DFT-PBE predicts that BaHgSe2 in R-3m has a lowest ω_opt(Γ) (< 0 if imaginary) of 49.12 cm⁻¹.
MACE-MPA-0 (machine-learned potential) gives Pb2TiNbO6 in P4/mmm a lowest ω_opt(Γ) (< 0 if imaginary) of -71.95 cm⁻¹.
PET-OMAD-S+D3(BJ) (machine-learned potential) gives InGa2AlAs4 in P-4m2 (-1.2% uniaxial strain along [100]) a lowest ω_opt(Γ) (< 0 if imaginary) of 45.88 cm⁻¹.
DFT-PBE gives SnSi3 in P3m1 a lowest ω_opt(Γ) (< 0 if imaginary) of 70.42 cm⁻¹.
PET-MAD-S 1.6+D3(BJ) (machine-learned potential) gives rutile SnO2 in P42/mnm (+0.75% biaxial strain in the (110) plane) a lowest ω_opt(Γ) (< 0 if imaginary) of 120.9 cm⁻¹.
MACE-MPA-0 (machine-learned potential) gives TaNbMo2Al12 in Pmmm a lowest ω_opt(Γ) (< 0 if imaginary) of 127.3 cm⁻¹.
DFT-PBEsol gives copper aluminum oxide in P63/mmc (cell parameters taken from CuGaO2) a lowest ω_opt(Γ) (< 0 if imaginary) of 83.78 cm⁻¹, a ⟨ε_∞⟩ of 5.435, a directionally averaged long-wavelength refractive index of 2.331 and a linear birefringence (e-ray index minus o-ray index) of -0.274. As measured, unstrained CuAlO2 (R-3m) has an electronic permittivity of 5.1 (single crystal, in the basal plane, fit to refractive-index dispersion from interference fringes).
PET-OMat-S (machine-learned potential) predicts that Ti2SiGe in P2/m (-2.4% uniaxial strain along [100]) has a lowest ω_opt(Γ) (< 0 if imaginary) of 94.38 cm⁻¹.
DFT-PBE predicts that SbBO3 in P21/m has a lowest ω_opt(Γ) (< 0 if imaginary) of -98.52 cm⁻¹.
PET-OMat-S (machine-learned potential) gives NbTaMo2 in Fm-3m a lowest ω_opt(Γ) (< 0 if imaginary) of 178.1 cm⁻¹.
GFN1-xTB (tight binding) predicts that boron phosphide in P-6m2 (-1% (0001) biaxial strain) has a lowest ω_opt(Γ) (< 0 if imaginary) of -280.4 cm⁻¹.
MACE-MPA-0 (machine-learned potential) gives Mg2SSe in P4/mmm (ε_[110] = -0.75%, uniaxial) a lowest ω_opt(Γ) (< 0 if imaginary) of 87.92 cm⁻¹.
DFT-r2SCAN gives a 2D form of boron antimonide a lowest ω_opt(Γ) (< 0 if imaginary) of 92.35 cm⁻¹.
PET-OMat-S (machine-learned potential) gives ZrVSe4 in P4/mmm a lowest ω_opt(Γ) (< 0 if imaginary) of -46.75 cm⁻¹.
PBE+U+D3(BJ)-ATM predicts that BaSc2ZrO6 in R32 has a lowest ω_opt(Γ) (< 0 if imaginary) of -228.1 cm⁻¹.
DFT-PBE gives MnCo2Ge in Fm-3m a lowest ω_opt(Γ) (< 0 if imaginary) of 211.6 cm⁻¹.